Computed values

With r2SCAN+U, we obtain for Pb2NiWO6 (space group Fm-3m) a cell volume per atom of 12.6 Å³ per atom. With r2SCAN meta-GGA, we obtain for tetragonal Y$_{4}$GeSiS$_{2}$ (space group I$\bar{4}$m2) a cell volume per atom of 23.4 Å³ per atom. With r2SCAN meta-GGA, we obtain for orthorhombic Sc$_{3}$MgAg (space group Cmcm) a cell volume per atom of 22.1 Å³ per atom. With r2SCAN meta-GGA, we obtain for trigonal Ni$_{31}$Si$_{12}$ (space group P321) a cell volume per atom of 10.7 Å³ per atom. As measured, Ni31Si12 (P321) has a volume of 11.01 Å³/atom (diffraction).